Computed values

Calculations on a sheet of AlBCO (P3m1) (2 layers) with rev-vdW-DF2 yield a calculated smallest direct gap of 1.349 eV. With DFT (LDA), we obtain for Pb₂SSe (No. 166) a calculated smallest direct gap of 0.422 eV. Experimentally, PbS0.5Se0.5 (alloy, Fm-3m) has a band gap of 0.33 eV (300 K). Calculations on In₂SSe₂ (No. 8) with HSE06@PBE yield a calculated smallest direct gap of 1.331 eV. Calculations on a (100) slab of KLiZnS₂ (No. 119) (3.9 Å film) with PBE0@PBE yield a calculated smallest direct gap of 4.417 eV. Calculations on a 2D sheet of rhombohedral tungsten disulfide (2 layers) with rev-vdW-DF2 yield a calculated smallest direct gap of 1.824 eV. As measured, bulk WS2 (3R, R3m) has a smallest direct gap of 2.06 eV (77 K, A exciton transition energy, exciton binding not added). Calculations on a 2D sheet of gallium(II) sulfide (No. 186) (2 layers) with PBE+D3(BJ) yield a calculated smallest direct gap of 2.145 eV. Experiment gives bulk GaS (P63/mmc) a smallest direct gap of 2.8 eV (298 K, approximate one-photon absorption edge). Calculations on a sheet of GeSb2Te4 (R3m) (1 layer) with DFT-HSE06 yield a calculated smallest direct gap of 0.747 eV. Calculations on a 2D sheet of W₂MoS₃Se₃ (No. 8) (1 layer) with PBE+D3(BJ) yield a calculated smallest direct gap of 1.719 eV. With PBE0+D3(BJ)-ATM, we obtain for a 2D sheet of copper(I) sulfate (No. 70) (1 layer) a calculated smallest direct gap of 4.888 eV. Calculations on wurtzite InN (P63mc) with HSEsol yield a calculated smallest direct gap of 0.690 eV. Experimentally, it has a band gap of 0.7 eV (300 K, direct). Calculations on a (10-10) thin film of magnesium telluride (about 7 Å thick, with Se for the outermost Te) with DFT-PBE yield a calculated smallest direct gap of 1.565 eV. With DFT-PBE, we obtain for a (010) thin film of CsRbAu₂Se₂ (about 11 Å thick (on the ordered crystal's own axes)) a calculated smallest direct gap of 1.533 eV. With HSEsol, we obtain for the (111) surface of Cu2O (Pn-3m) (9.8 Å film) a calculated smallest direct gap of 1.903 eV. Experiment gives bulk Cu2O (Pn-3m) a band gap of 2.0 eV (bulk). With PBE+D3, we obtain for a 2D sheet of bismuth telluride (No. 166) (2 layers) a calculated smallest direct gap of 0.611 eV. As measured, bulk Bi2Te3 (R-3m) has a smallest direct gap of 0.18 eV. Calculations on Sn₂Ge₂SSe₃ (No. 6) with DFT-PBE yield a calculated smallest direct gap of 0.852 eV. With HSEsol, we obtain for a (100) thin film of hafnium titanate (about 12 Å thick (on the ordered crystal's own axes), with Se for the outermost O) a calculated smallest direct gap of 2.279 eV. With HSE06+D3(BJ)-ATM, we obtain for the (110) surface of chalcopyrite AgGaS2 (I-42d) (10.2 Å film) a calculated smallest direct gap of 2.684 eV. As measured, bulk AgGaS2 (I-42d) has a band gap of 2.73 eV. With DFT-HSE06, we obtain for a (100) slab of PbGeSSe (No. 31) (8.1 Å film) a calculated smallest direct gap of 1.429 eV. With DFT-PBE, we obtain for the (100) surface of α-cristobalite-like CO2 (P41212) (10.2 Å film) a calculated smallest direct gap of 5.199 eV. Calculations on a (100) thin film of hafnia (about 8 Å thick, with S for the outermost O) with HSE06@PBE yield a calculated smallest direct gap of 2.648 eV. Calculations on LaY₂LuO₆ (No. 156) with DFT-r2SCAN yield a calculated smallest direct gap of 4.675 eV. Calculations on the (10-10) surface of MgZnSe2 (P63mc) (3.6 Å film) with PBE0@PBE yield a calculated smallest direct gap of 4.206 eV. Calculations on alpha-LiAlO2 (R-3m) with HSE06@PBE yield a calculated smallest direct gap of 8.042 eV. Calculations on a (100) slab of Ga₃PAs₂ (No. 44) (4.0 Å film) with PBE0@PBE yield a calculated smallest direct gap of 3.260 eV. Calculations on the (11-20) surface of Cu2InScO4 (P-3m1) (4.9 Å film) with DFT-HSE06 yield a calculated smallest direct gap of 1.699 eV. With HSEsol, we obtain for a (11-20) slab of Mg₃O₂Se (No. 164) (9.9 Å film) a calculated smallest direct gap of 0.618 eV. Calculations on a (11-20) slab of InGaAs₂ (No. 156) (4.1 Å film) with DFT-PBEsol yield a calculated smallest direct gap of 1.679 eV. Experimentally, bulk Ga0.5In0.5As (alloy, F-43m) has a band gap of 0.81 eV. With HSE06@PBE, we obtain for the (010) surface of SnGeO4 (Cmmm) (13.3 Å film) a calculated smallest direct gap of 2.306 eV. With PBE+D3(BJ), we obtain for the (110) surface of Ba2AgSb (Fm-3m) (14.8 Å film) a calculated smallest direct gap of 0.472 eV. With PBE0@PBE, we obtain for BaSrHf₂O₆ (No. 121) a calculated smallest direct gap of 6.343 eV. Calculations on a 2D sheet of tetradymite Bi₂Te₂S (1 layer) with HSEsol yield a calculated smallest direct gap of 1.688 eV. In experiments on bulk Bi2Te2S (R-3m), the band gap is 0.22 eV (polycrystal, from the Seebeck coefficient against temperature). With PBE+D3(BJ), we obtain for the (010) surface of InGa2N3 (Cm) (5.0 Å film) a calculated smallest direct gap of 0.654 eV.